Simulation summary

Formula  Symmetry  Case  Functional  Remark  Result  observed
MoReS4  -  two-dimensional (2D) nanosheet, +0.75% in-plane biaxial strain  PBEsol  -  density of electronic states g(E) within roughly 0.2 eV on either side of the Fermi level 0.519 states/eV per atom; energy difference ΔE with respect to the unstrained lattice 1.055 meV atom⁻¹; mean in-plane 2D stress (positive = tensile) 0.838 N/m  -
altaite (PbTe)  -  -  GW (G0W0@PBEsol)  -  computed bandgap 1.15 eV  band gap 0.3 eV (approximate)
Ca2NCl  R-3m, No. 166  uniaxial ε_[0001] = -3%, ε⊥ = 0  PBEsol  -  mean nearest-neighbour distance 2.522 Å; shortest Cl–neighbor distance in the first coordination shell 2.867 Å; maximum first-shell bond length around chlorine 2.867 Å  -
GeSi3O8  P3m1, No. 156  -  PBE  -  hole conductivity effective mass (directional harmonic mean) 1.673 m0  -
MgGeO2  P4mm, No. 99  -  r2SCAN  -  CBM effective mass 0.59 m0  -
ScAlP2  R-3m, No. 166  -  LDA (VWN)  -  density of electronic states g(E) within roughly 0.2 eV on either side of the Fermi level 0.154 states/eV per atom; average electron speed at the Fermi level 4.840 10⁵ m/s  -
TaSTe  R3m, No. 160  -  PBE+D3(BJ)  -  mass per unit volume 8.594 g/cm^3; mean nearest-neighbour distance 2.574 Å; a-axis length 3.466 Å; c 18.97 Å; ⟨d⟩ from the Ta site to its 6 NNs 2.631 Å  -
LiNa2CuSe2  P-6m2, No. 187  -1% biaxial strain parallel to (0001)  PBEsol  -  a-axis length 4.114 Å; c 7.980 Å; mass per unit volume 3.897 g/cm^3; mean nearest-neighbour distance 2.613 Å; shortest Na–neighbor distance in the first coordination shell 3.088 Å; maximum first-shell bond length around sodium 3.115 Å  -
tetragonal WSi2  I4/mmm, No. 139  under uniaxial strain of -3.6% in the [001] direction  LDA  without LO-TO splitting  ω_max(Γ) 508 cm⁻¹  WSi2 (I4/mmm): highest zone-centre phonon 450 cm⁻¹ (film, Raman scattering)
Pb2SnTiO6  P4mm, No. 99  -3% biaxial strain parallel to (001)  PBEsol  -  atomic volume 13.5 Å^3/atom  -
MgCo5O6  P3m1, No. 156  8 GPa  PBE  -  atomic volume 11.2 Å^3/atom  -
Mn6PbGaC2  P4/mmm, No. 123  -  PBE  -  mass per unit volume 8.857 g/cm^3; mean nearest-neighbour distance 2.096 Å; a-axis length 3.874 Å; c 7.878 Å; ⟨d⟩ from the Pb site to its 12 NNs 2.841 Å  -
GaAlN2  P3m1, No. 156  -  r2SCAN  -  formation energy -1.10 eV/atom  -
Sn2ZnSe3  I4/mmm, No. 139  -  PBE  -  atomic volume 25.9 Å^3/atom  -
CuCo2S4  Fd-3m, No. 227  +0.8% biaxial strain parallel to (001)  PET-OMat-S (machine-learned potential)  -  energy difference ΔE with respect to the unstrained lattice 0.817 meV atom⁻¹; mean in-plane normal stress in the tension-positive convention 1.076 GPa  -
W3MoSe4Te4  Pmm2, No. 25  under uniaxial strain of +2% in the [001] direction  PBE0@PBE  -  computed smallest direct gap 1.883 eV  -
Li14Co2O9  P-3, No. 147  -  PBE+U  -  magnetic moment per atom 0.24 Bohr magnetons per atom  -
Mn2CoPd  P4/mmm, No. 123  -  SevenNet-l3i5 (machine-learned potential)  -  formation energy -0.16 eV/atom  -
Zn6SeS2Te3  P31m  -  LDA  -  computed smallest direct gap 0.357 eV  -
defect chalcopyrite CdGa2Se4  I-4, No. 82  +4.5% biaxial strain parallel to (001)  r2SCAN  -  a-axis length 6.075 Å; c 10.21 Å; mass per unit volume 5.003 g/cm^3; mean nearest-neighbour distance 2.462 Å; shortest Ga–neighbor distance in the first coordination shell 2.420 Å; maximum first-shell bond length around gallium 2.434 Å  unstrained CdGa2Se4 (I-4): a = 5.743, c = 10.756 Å (structure refinement); unstrained CdGa2Se4 (defect chalcopyrite, I-4): density 5.32 g/cm³
alpha-MoB2  P6/mmm, No. 191  -3% biaxial strain parallel to (0001)  r2SCAN  -  atomic volume 8.5 Å^3/atom  unstrained MoB2 (P6/mmm): volume 8.36 Å³/atom (diffraction)
TiTa2Co9  P4/mmm  at 2.5 GPa  PBE  -  density of electronic states g(E) within roughly 0.4 eV on either side of the Fermi level 1.065 states/eV per atom  -
Hf3TaC4  Pm-3m, No. 221  -  WC  -  density of electronic states g(E) within roughly 0.2 eV on either side of the Fermi level 0.182 states/eV per atom  -
BaSrTi2O6  P4mm, No. 99  -0.8% biaxial strain parallel to (001)  r2SCAN  -  energy difference ΔE with respect to the unstrained lattice 1.634 meV atom⁻¹; mean in-plane normal stress in the tension-positive convention -2.635 GPa  -